First-principles data

compound & space group & case & theory & remark & result & observed \\
\hline
trigonal ordered Sn0.5Si0.5O2 & P321 & - & DFT-r2SCAN & - & average volume per atom 19.4 Å³ per atom & - \\
CoNiIn2 & P4/mmm & +2% biaxial strain in the (100) plane, other dimensions held & WC & - & density of states within about 0.2 eV of the Fermi energy 0.579 states/eV per atom; Fermi velocity averaged over the Fermi surface 4.543 10⁵ m/s; degree of spin polarisation around EF -4.10 %; maximum local spin moment 0.594 μ_B & - \\
rhombohedral Sb2Te3 & R-3m & at 4 GPa & PBE+D3 & - & lowest ω_opt(Γ) (< 0 if imaginary) 63.56 cm-1 & - \\
hexagonal ScAl3C3 & P63/mmc & uniaxial strain ∥ [0001]: +0.5% & DFT-PBEsol & - & average volume per atom 11.6 Å³ per atom & unstrained ScAl3C3 (P63/mmc): volume 11.68 Å³/atom (diffraction) \\
tetragonal BaPtSi3 & I4mm & uniaxial strain ∥ [001]: -1.5% & DFT-PBEsol & - & density of states within about 0.2 eV of the Fermi energy 0.343 states/eV per atom; E(ε) − E(0) 2.067 meV/atom; uniaxial stress (tension positive) -2.057 GPa & - \\
rutile NiF2 & P42/mnm & +1.6% biaxial strain in the (001) plane, other dimensions held & DFT-r2SCAN & doubtful & calculated VBM–CBM gap 2.95 eV & unstrained NiF2 (P42/mnm): band gap 9.0 eV \\
orthorhombic In2PbP2 & Cmcm & uniaxial strain ∥ [100]: +1.6% & DFT-PBEsol & - & calculated VBM–CBM gap 0.00 eV & - \\
monoclinic Sc2InGaO6 & Cm & - & MACE-MPA-0 (machine-learned potential) & without LO-TO splitting & top zone-centre optical mode 664 cm-1 & - \\